Calculated properties

formula & symmetry & case & theory & result & observed \\
\hline
tetragonal Ag3BiSe4 & I-42m & - & r2SCAN & average volume per atom 28.3 A^3/atom & - \\
Fe5CoRh2 & I4/mmm & - & LDA & magnetization M 2.15 μB/atom & - \\
trigonal Mo2N & P-31m & - & PBEsol & average volume per atom 12.0 A^3/atom & Mo2N (I41/amd): volume 11.76 Å³/atom (diffraction) \\
WSCl4 & P-1 & - & MS0 & threshold energy for strong absorption (10 per micrometer) 2.337 eV; reflectance (589 nm) 24.09 %; 589 nm refractive index 2.918; optical extinction coefficient at a wavelength of 589 nm 0.161; 193 nm refractive index 1.917; optical extinction coefficient at a wavelength of 193 nm 0.940 & - \\
orthorhombic BaMg2LaFe & Imma & Imma-ordered & PBEsol & formation energy 0.11 eV/atom & - \\
orthorhombic Sr4TiRuO8 & Cmmm & - & PBEsol & density of electronic states g(E) within roughly 0.4 eV on either side of the Fermi level 0.268 states/eV per atom; spin polarization ratio near the Fermi energy -84.87 %; largest local magnetic moment (spin contribution) 1.331 μB & - \\
monoclinic C4O2Se4 & P2_1/c & (010) plane strained biaxially by +1.5% & r2SCAN+D3(BJ) & average volume per atom 19.4 A^3/atom & - \\
rhombohedral Ba6Ni5S15 & R32 & - & r2SCAN & mass density 4.453 g/cm3; ⟨d_NN⟩ 2.479 Å; a-axis length 11.68 Å; cell parameter along the c axis 15.12 Å; mean distance between the S site and its first-shell neighbors 2.318 Å & - \\
tetragonal CaMgSn2Al & I-4m2 & lattice parameters set to CaMgGa2Al values & HSE06 & density of electronic states g(E) within roughly 0.2 eV on either side of the Fermi level 0.325 states/eV per atom & - \\
triclinic CuGaCl4 & P-1 & - & SevenNet-0+D3(BJ) (machine-learned potential) & shear modulus (VRH average) 8.27 GPa; Hill-averaged Young's modulus 21.10 GPa; ν_H 0.276 & - \\
monoclinic Ga2STe2 & C2/m & - & rev-vdW-DF2 & CBM effective mass 0.28 m_e & - \\
γ-TiAl & P4/mmm & - & PET-OMAD-S (machine-learned potential) & elastic stiffness coefficient c44 109.6 GPa; ν_H 0.255; longitudinal sound velocity v_l (polycrystalline) 6.952 km s⁻¹; polycrystalline shear wave velocity 3.987 km s⁻¹; θ_D^el 525.7 K & TiAl (γ, P4/mmm): Poisson's ratio 0.238 \\
KV2S2O & P4/mmm & - & r2SCAN & average volume per atom 18.1 A^3/atom & - \\
monoclinic Cd2HgZnS4 & Cm & - & LDA & CBM effective mass 0.08 m_e & - \\
Ti5NbNi6 & Immm & - & PBEsol & formation energy -0.38 eV/atom & - \\
monoclinic NbMoCr2C2 & Pm & - & rMS-RPBEl & formation energy -0.10 eV/atom & - \\